optB86b-vdW gives AgAuNb2Sc2 [P-1] (P-1 ordering) (remark: doubtful: it includes the strain energy of another functional's geometry) an energy relative to the ordered Cm structure of -2.553 meV/atom.
PBE+D3(BJ) predicts that ZrHfS2Se2 [P-3m1] has a ρ of 5.938 g/cm3, a mean nearest-neighbour (NN) spacing of 2.612 angstrom, an a of 3.671 angstrom, a unit cell dimension c of 11.78 angstrom and a mean bond length between the Hf site and its 6 nearest neighbours of 2.660 angstrom.
PBE+SOC predicts that CdHgSe2 [P-4m2] has a computed VBM–CBM gap of 0.00 eV.
LDA+U predicts that BaO9Sr2Zr3 [P-3m1] has a computed VBM–CBM gap of 3.12 eV.
PBEsol gives Ba3LaPb2 [Immm] a lowest zone-centre optic mode frequency (negative when imaginary) of 31.85 cm^-1.
LDA predicts that orthorhombic SiSr2 (+1.5% (010) biaxial strain) has a computed minimum direct energy gap of 0.247 eV.
MACE-MPA-0 (machine-learned potential) gives FeRu2Sn [Fm-3m] a polycrystalline longitudinal sound velocity of 5.413 km s⁻¹, a transverse wave speed c_T in a polycrystalline solid of 2.786 km s⁻¹ and an elastic Debye temperature θ_D of 374.9 K.
CHGNet 0.3.0 (machine-learned potential) predicts that CoFeMnPt [P4mm] ([001] axis strained uniaxially by -1.5%) has a V/N of 13.0 Å³ per atom.
SevenNet-0 (machine-learned potential) gives ordered GaP0.25As0.75 [Amm2] (in the Al4PAs3 lattice) a bulk elastic modulus of 66 GPa.
SevenNet-l3i5 (machine-learned potential) gives Ge3P4 [P31c] a ΔH_f of 0.12 eV per atom.
PBEsol gives beta-quartz O2Si (-0.75% (10-10) biaxial strain) a strain energy of 1.039 meV/atom and a half-trace of the in-plane stress tensor (compression negative) of -1.530 GPa.
SevenNet-l3i5 (machine-learned potential) gives Heusler CoCu2Sn (remark: not the ground state) a ΔH_f of 0.19 eV per atom.
r²SCAN predicts that ordered PtGe0.5Si0.5 [P4/mmm] has an average DOS within approximately ±0.2 eV of the Fermi level of 0.437 states/eV per atom and an avg. Fermi velocity v_F of 6.907 10⁵ m/s.
PBEsol gives cubic HgTe [F-43m] a polycrystalline longitudinal sound velocity of 2.780 km s⁻¹, a transverse wave speed c_T in a polycrystalline solid of 1.345 km s⁻¹ and an elastic Debye temperature θ_D of 138.1 K. As measured, it has a longitudinal speed of sound of 2.76 km/s (298 K) and a Debye temperature of 142 K (sphalerite, 0 K).
PBE gives CCaGeO [R3m] an average DOS within approximately ±0.2 eV of the Fermi level of 1.094 states/eV per atom and an avg. Fermi velocity v_F of 1.664 10⁵ m/s.
PBE predicts that Mn3NNi [P4/mmm] (under uniaxial strain of +1% in the [110] direction, other dimensions fixed) has a total magnetic moment per atom of 0.94 μB per atom.
rVV10 gives beta-BiI [C2/m] an average electron effective mass of 0.14 m0. Experimentally, it has an electron mass of 0.15 m_e (2.6e+18 carriers per cm³, in the basal plane, Shubnikov-de Haas cyclotron mass).
r²SCAN+rVV10 gives CoPtSi2 [P21] an average DOS within approximately ±0.2 eV of the Fermi level of 0.381 states/eV per atom.
PBEsol predicts that InPdSn4Y2 [P4/mmm] has a V/N of 22.8 Å³ per atom.
MACE-MPA-0 (machine-learned potential) predicts that In4O4SeTe [C2/m] has a V/N of 19.5 Å³ per atom.
PBEsol gives Cu2NiSn [Amm2] ([010] axis strained uniaxially by -1.2%) an average DOS within approximately ±0.2 eV of the Fermi level of 0.441 states/eV per atom, a strain energy of 0.817 meV/atom and a uniaxial stress σ (positive in tension) of -1.576 GPa.
rigid-ion Morse (force field) gives MnO3Zr [R3c] a V/N of 12.4 Å³ per atom.
PBE gives ordered Ga0.5In0.5N [P3m1] a computed minimum direct energy gap of 0.205 eV. Measurements on Ga0.5In0.5N (alloy, wurtzite, P63mc) find a band gap of 1.75 eV (film, 295 K, optical absorption).
PBE gives L11 CuNi (remark: doubtful: it includes the strain energy of another functional's geometry) a ΔE (vs. P4/mmm phase) of -35.64 meV/atom.
PBEsol+U predicts that FeKSe2 [C2/c] (+2% (001) biaxial strain) has a largest atomic spin magnetic moment of 3.618 μB. As measured, unstrained FeKSe2 (C2/c) has an ordered moment of 3 μB (powder, for Fe, neutron diffraction).
LDA gives NiAs-type NiTe [P63/mmc] (-0.5% biaxial strain in the (0001) plane) a lowest zone-centre optic mode frequency (negative when imaginary) of 110.0 cm^-1.
PBEsol gives MnNiSSe [Pmc21] ([100] axis strained uniaxially by +0.5%) an average DOS within approximately ±0.2 eV of the Fermi level of 0.424 states/eV per atom, a spin polarisation in the vicinity of the Fermi level of 79.09 % and a largest atomic spin magnetic moment of 3.346 μB.
PBEsol predicts that o-LiMnO2 (+1.5% (010) biaxial strain) has a V/N of 9.1 Å³ per atom. In the lab, unstrained LiMnO2 (Pmmn) shows a volume of 9.24 Å³/atom (diffraction).
PET-OMat-S (machine-learned potential) gives Mn5Si3 [P63/mcm] a V/N of 11.7 Å³ per atom. Experiment gives Mn5Si3 (P63/mcm) a volume of 12.44 Å³/atom (diffraction).
MACE-MPA-0 (machine-learned potential) gives rock-salt YBi [Fm-3m] a bulk elastic modulus of 52 GPa.
optB88-vdW predicts that As6GaIn5 [P-4m2] (at 1.5 gigapascals) (remark: without LO-TO splitting) has a top zone-centre optical mode of 251 cm^-1.
PET-OMat-S (machine-learned potential) predicts that ordered Ge0.2Si0.8 [C2/m] has an elastic Debye temperature θ_D of 527.5 K.